First-principles data

- LaCo2As2 (space group I4/mmm, tetragonal): DFT (r2SCAN) volume 17.3 Å³ per atom; vs expt.: volume = 17.21 Å³/atom (298 K, diffraction)
- LiAgO2 (space group C2/m, monoclinic): r2SCAN+rVV10 volume 10.6 Å³ per atom
- Sc2CBr2 (space group P-3m1, trigonal): optB86b-vdW volume 19.8 Å³ per atom
- Ti3C2P2 (space group P-3m1): DFT (r2SCAN) volume 12.5 Å³ per atom
- Mg2CuSb2 (space group I-42d): DFT (r2SCAN) volume 22.4 Å³ per atom
- TbIrSb (space group F-43m): DFT (r2SCAN) volume 23.4 Å³ per atom
- Pd3ThSe4 (space group P42/mmc, tetragonal): r2SCAN+rVV10 volume 21.5 Å³ per atom
- BaSrF4 (space group P4/nmm, tetragonal): r2SCAN+rVV10 volume 17.7 Å³ per atom
- CrOCl (space group Pmmn): r2SCAN+U+rVV10 volume 15.8 Å³ per atom
- RbPt2Ge2 (space group I4/mmm, tetragonal): DFT-PBE volume 24.9 Å³ per atom
- tetragonal AgI (space group P4/nmm): r2SCAN+rVV10 volume 31.1 Å³ per atom; vs expt.: AgI (P6mm): volume = 34.45 Å³/atom (diffraction)
- LaBN2 (space group R-3c, rhombohedral): DFT (r2SCAN) volume 13.0 Å³ per atom; vs expt.: LaBN2 (P-1): volume = 12.64 Å³/atom (diffraction)
- CoRhO2(OH)2 (space group Pm, monoclinic): r2SCAN+rVV10 volume 7.5 Å³ per atom
- AlVO4 (space group Cmcm, orthorhombic): r2SCAN+rVV10 volume 10.6 Å³ per atom
- ScGaS3 (space group Cmc21): r2SCAN+rVV10 volume 21.7 Å³ per atom
- Pb6HBr13 (space group C2/m, monoclinic): r2SCAN+rVV10 volume 29.4 Å³ per atom
- Pb6I7Br7 (space group C2/m, monoclinic): r2SCAN+rVV10 volume 35.7 Å³ per atom
- ZrTeSe4 (space group Cmc21): optB86b-vdW volume 27.8 Å³ per atom
- LuOF (space group F-43m, cubic): DFT (r2SCAN) volume 12.3 Å³ per atom
- Rh8Cu3Sn6 (space group C2/m, monoclinic), NM calculation: DFT (r2SCAN) volume 16.1 Å³ per atom
- RaSeS (space group P4/mmm, tetragonal): r2SCAN+rVV10 volume 32.0 Å³ per atom
- Li7Pd4H6 (space group I4/mmm, tetragonal), NM calculation: DFT (r2SCAN) volume 10.1 Å³ per atom
- Os2AlB2 (space group I4/mmm, tetragonal): DFT-PBE volume 11.1 Å³ per atom
- fluorite-type MgF2 (space group Fm-3m): DFT (r2SCAN) volume 9.9 Å³ per atom; vs expt.: MgF2 (P42/mnm): volume = 10.73 Å³/atom (diffraction)